Calculated properties

Calculations on trigonal TaTiScO6 in P-31c with SevenNet-0 (machine-learned potential) (remark: without LO-TO splitting) yield an ω_max(Γ) of 711 cm⁻¹.
With rVV10, we obtain for triclinic C6H10ClNO2 in P-1 (remark: without LO-TO splitting) an ω_max(Γ) of 3226 cm⁻¹.
Calculations on trigonal IrLiRbF6 in P312 with PBEsol (remark: doubtful; without LO-TO splitting) yield an ω_max(Γ) of 596 cm⁻¹.
With SevenNet-l3i5 (machine-learned potential), we obtain for CsRbMnF5 in Pmmm (remark: without LO-TO splitting) an ω_max(Γ) of 524 cm⁻¹.
With PBEsol, we obtain for BaOsF6 in R-3m (remark: without LO-TO splitting) an ω_max(Γ) of 621 cm⁻¹.
Experimentally, NbAs (I41md) has a highest zone-centre phonon of 275 cm⁻¹ (body-centred tetragonal, non-centrosymmetric (C4v), single crystal, 300 K, Raman spectroscopy). Calculations on tetragonal NbAs in I41md with PET-OMat-S (machine-learned potential) (remark: without LO-TO splitting) yield an ω_max(Γ) of 270 cm⁻¹.
With MACE-MPA-0 (machine-learned potential), we obtain for orthorhombic Al5RuCoTa in Pmm2 (remark: doubtful: it relaxed to a cell whose proportions differ from the given one's by over 8%; without LO-TO splitting) an ω_max(Γ) of 370 cm⁻¹.
With HSEsol+SOC, we obtain for tetragonal ordered TiAuAl0.5In0.5 in P-4m2 (remark: without LO-TO splitting) an ω_max(Γ) of 313 cm⁻¹.
Calculations on orthorhombic Ga2CuSc in Cmcm with PET-MAD-S 1.6 (machine-learned potential) (remark: without LO-TO splitting) yield an ω_max(Γ) of 249 cm⁻¹.
With r2SCAN, we obtain for cubic perovskite HgCsCl3 (remark: without LO-TO splitting) an ω_max(Γ) of 216 cm⁻¹.
With SevenNet-l3i5 (machine-learned potential), we obtain for trigonal MnPbNa2P2O8 in P-3m1 (remark: without LO-TO splitting) an ω_max(Γ) of 1070 cm⁻¹.
With PET-OMat-S (machine-learned potential), we obtain for tetragonal Ga3Co4Cr in P4/mmm (remark: without LO-TO splitting) an ω_max(Γ) of 256 cm⁻¹.
With SevenNet-0 (machine-learned potential), we obtain for NbRu2CoAl2 in Pmma (remark: without LO-TO splitting) an ω_max(Γ) of 354 cm⁻¹.
Calculations on monoclinic Cu11Ru in C2/m with PBEsol (remark: without LO-TO splitting) yield an ω_max(Γ) of 268 cm⁻¹.
With SevenNet-l3i5 (machine-learned potential), we obtain for orthorhombic Ni3Pd3Pt2 in Pmmm (remark: without LO-TO splitting) an ω_max(Γ) of 240 cm⁻¹.
With r2SCAN, we obtain for orthorhombic Zr2WHfSi4 in Pmm2 (remark: without LO-TO splitting) an ω_max(Γ) of 390 cm⁻¹.
With PET-OMat-S (machine-learned potential), we obtain for rhombohedral NiCo2Fe5 in R3m (remark: without LO-TO splitting) an ω_max(Γ) of 271 cm⁻¹.
With MACE-MPA-0 (machine-learned potential), we obtain for monoclinic ZnSi2O5 in C2/c (remark: without LO-TO splitting) an ω_max(Γ) of 997 cm⁻¹.
Calculations on tetragonal ordered Ga0.2Al0.8As0.8Sb0.2 in I-4m2 with PET-OMat-S (machine-learned potential) (remark: without LO-TO splitting) yield an ω_max(Γ) of 369 cm⁻¹.
Calculations on orthorhombic SiPtGe in Pnma with PET-OMat-S (machine-learned potential) (remark: doubtful: it relaxed to a cell whose proportions differ from the given one's by over 8%; without LO-TO splitting) yield an ω_max(Γ) of 408 cm⁻¹.
Calculations on orthorhombic B3AlP4 in Amm2 with r2SCAN (remark: without LO-TO splitting) yield an ω_max(Γ) of 747 cm⁻¹.
With SevenNet-l3i5 (machine-learned potential), we obtain for tetragonal ZnAgAu2 in P4/mmm (remark: without LO-TO splitting) an ω_max(Γ) of 145 cm⁻¹.
With SevenNet-l3i5 (machine-learned potential), we obtain for tetragonal NbTl3O4 in I-42m (remark: without LO-TO splitting) an ω_max(Γ) of 726 cm⁻¹.
Calculations on Sc4IrCu3 in P4/mmm with HSE06 (remark: without LO-TO splitting) yield an ω_max(Γ) of 299 cm⁻¹.